First-principles data

| formula | space group | case | method | remark | result | experimental value |
|---|---|---|---|---|---|---|
| CuAu-ordered Ga2AsP | P-4m2 | - | r2SCAN+rVV10 | - | net spin moment 0.00 μB per atom | - |
| double perovskite Ca3TeO6 | - | - | DFT-r2SCAN | - | volumetric mass density 4.40 g/cm³; energy relative to competing phases -72 meV atom⁻¹; E_coh 5.17 eV atom⁻¹ | - |
| intermetallic RbLi3Pt6(0001) | P-62m | differently terminated | DFT-PBE | - | surface formation energy 0.53 J/m^2 | - |
| YCI | C2/m | - | r2SCAN+rVV10 | - | volumetric mass density 5.14 g/cm³; energy relative to competing phases -23 meV atom⁻¹; E_coh 5.56 eV atom⁻¹; electronic density of states at the Fermi level N(E_F) 0.33 per eV per atom | - |
| K2SrCl4 (potassium strontium chloride) | I-42d | vacancy on the Cl sublattice (V_Cl) | the study of a defect in DD-RSH-CAM (on r2SCAN's structures) | - | anion vacancy donor level below the conduction band minimum (DD-RSH-CAM) 1.82 eV; defect acceptor level above the VBM (DD-RSH-CAM) 7.68 eV; DD-RSH-CAM energy separation between the deepest defect level and the nearer of the VBM and CBM 1.82 eV | - |
| TlTe | Fm-3m | - | DFT-PBE | - | E_f -0.15 eV atom⁻¹ | TlTe (I4/mcm): formation enthalpy -45 kJ/mol (at 298 K, by electromotive force measurements) |
| RbHoO2 | R-3m | - | DFT-HSE06 | 4f levels left out | computed direct band gap 5.28 eV | - |
| BaLaAu2 | Fm-3m | (211) surface | DFT-PBE | - | work function Φ 2.69 eV | - |